DFT results

r²SCAN gives Hg(SCN)Cl in No. 62 an electronic contribution to the dielectric constant of 3.91.

r²SCAN gives Pt<sub>5</sub>SiSb in No. 123 a net magnetic moment μ of 0.00 Bohr magnetons per atom.

GGA-PBE predicts that ScCoAl5 in P4/mmm has an atomic volume of 16.2 Å3/atom.

HSE06+D3 gives B4COCl6 in R3m a ΔE<sub>f</sub> of -0.77 eV per atom.

In the lab, HfTiInC (alloy, P63/mmc) shows a resistivity of 28 μΩ cm (295 K). r²SCAN gives HfTiInC in No. 186 an electrical resistivity at 300 K of 12.6 μΩ cm.

HSE gives Li<sub>2</sub>Pt in No. 225 a calculated direct gap E<sub>g</sub>^dir of 0.78 eV, a ρ<sub>calc</sub> of 6.68 g/cm3 and a signed distance to the hull of all other phases (positive above) of 325 meV atom⁻¹.

r²SCAN gives K3NbMoO7 in Cmc21 a ΔE<sub>f</sub> of -2.42 eV per atom.

r²SCAN gives PtP<sub>3</sub> in No. 204 an atomic volume of 16.9 Å3/atom.

r²SCAN+rVV10 with independent particles and HSE06's gap gives Hg<sub>3</sub>Nb<sub>2</sub>O<sub>2</sub>F<sub>8</sub> in No. 1 an electronic contribution to the relative permittivity at the independent-particle level of 4.42, a variation of the optical absorption onset with polarisation of 1.16 eV, a theoretical maximum solar cell efficiency for a film 500 nm thick of 12.3 % and a linear absorption coefficient at a wavelength of 589 nm of 0.00 per μm.

r²SCAN predicts that perovskite TbRhO<sub>3</sub> has a modulus of rigidity (G) of 78 GPa and an elastic modulus (E) of 208 GPa.

r²SCAN+rVV10 gives niobium(V) bromide in No. 2 an energy gain from the polar distortion of 0.0 meV atom⁻¹ and a barrier height ΔE for switching the polarization from +P to −P of 0.0 meV atom⁻¹.

r²SCAN predicts that Cs<sub>3</sub>PdC<sub>2</sub> in No. 182 has a ρ<sub>calc</sub> of 3.82 g/cm3, an E<sub>coh</sub> per atom of 3.56 eV per atom and a Fermi-level density of states of 0.204 per eV per atom.

r²SCAN with the coupling to phonons gives Li<sub>2</sub>PtH<sub>3</sub> in No. 71 a r2SCAN Sommerfeld coefficient of 1.50 mJ/(mol K²).

r²SCAN gives TlCuZrTe<sub>3</sub> in No. 11 a ΔE<sub>f</sub> of -0.69 eV per atom.

r²SCAN with independent particles and HSE06's gap, at 589 nm gives Cs<sub>2</sub>Sr(N<sub>3</sub>)<sub>4</sub> in No. 63 a refractive-index anisotropy Δn at 589 nm (when below the direct energy gap) of 0.434 and a refractive index at 589 nm (for photon energies below the direct gap) of 1.83.

r²SCAN gives ZrSeS in No. 156 an atomic volume of 25.4 Å3/atom.

GGA-PBEsol predicts that Zr5AlPb3 in P63/mcm has a PBEsol orientation-averaged coefficient of linear thermal expansion α at room temperature in the full quasiharmonic approximation of 10.2 10⁻⁶/K and a magnitude ratio of negative to positive mode contributions to the CTE at room temperature (PBEsol) of 0.0 %.

r²SCAN predicts that Al<sub>2</sub>UO<sub>6</sub> in No. 162 has an ε<sub>elec</sub> from r2SCAN of 4.95.

Experiment gives SnWO4 (β, P213) a band gap of 2.7 eV (approximate). HSE predicts that tin(II) tungstate in No. 13 has a calculated direct gap E<sub>g</sub>^dir of 3.16 eV.

r²SCAN predicts that Y<sub>4</sub>ScGaGe<sub>2</sub> in No. 63 has an electron velocity at the Fermi level of 1.40 10⁵ m/s.

GGA-PBEsol gives VMoRuGa in No. 216 a net magnetic moment μ of 0.00 Bohr magnetons per atom.

r²SCAN+rVV10 gives indium monobismuthide in No. 129 a ΔE<sub>f</sub> of -0.03 eV per atom.

r²SCAN+rVV10 gives BaGa<sub>2</sub>H<sub>2</sub> in No. 164 a transport spin polarization (negative if minority spins dominate) of 0.0 %, a r.m.s. velocity on the Fermi surface of 5.31 10⁵ m/s, a minimum plasma frequency over all directions of 1.06 eV, a resistivity × mean free path (ρλ) of 168.1 10⁻¹⁶ Ω m², a ρλ along the best axis of 152.9 10⁻¹⁶ Ω m² and a resistivity–mean free path product along the least favorable axis of 209.7 10⁻¹⁶ Ω m².

r²SCAN predicts that NaLi(BF<sub>4</sub>)<sub>2</sub> in No. 51 has a ρ<sub>calc</sub> of 2.45 g/cm3, a signed distance to the hull of all other phases (positive above) of 14 meV atom⁻¹ and an E<sub>coh</sub> per atom of 5.00 eV per atom.

isotropic Eliashberg theory in PBEsol gives Sr<sub>2</sub>Rh<sub>5</sub>B<sub>4</sub> in No. 69 a superconducting T<sub>c</sub> within the isotropic approximation to Eliashberg theory of 4.7 K.

r²SCAN with independent particles and HSE06's gap, at long wavelengths predicts that zinc antimonite in No. 135 has an independent-particle birefringence Δn in the long-wavelength limit of 0.046 and a long-wavelength refractive index (IPA) of 2.10.

r²SCAN predicts that CuTh<sub>3</sub>PO<sub>5</sub> in No. 156 has a net magnetic moment μ of 0.00 Bohr magnetons per atom.

r²SCAN gives Li2YbTl in Fm-3m an atomic volume of 20.8 Å3/atom.

r²SCAN predicts that RbIrO3 in Cmcm (wavelength: 633, thickness: 10) has a solar-weighted absorptance of a planar surface of 69 %, a visible light transmission (VLT) at 10 nm film thickness of 68 % and an absolute reflectance anisotropy between polarizations at 633 nm of 9 points.

r²SCAN+rVV10 gives lutetium oxide iodide in No. 166 a ρ<sub>calc</sub> of 7.92 g/cm3, a signed distance to the hull of all other phases (positive above) of 67 meV atom⁻¹ and an E<sub>coh</sub> per atom of 5.85 eV per atom.

r²SCAN predicts that LaGeTaO<sub>6</sub> in No. 149 has an ε<sub>elec</sub> from r2SCAN of 4.05.

GGA-PBE predicts that Fe<sub>2</sub>Be<sub>3</sub>Zn in No. 166 has a maximum on-site magnetic moment of 2.21 Bohr magnetons, a μ_0M_s of 0.80 T, an absolute DOS spin polarization at E<sub>F</sub> of 34 % and a lowest energy among non-FM spin configurations, referenced to FM of 77 meV per magnetic atom.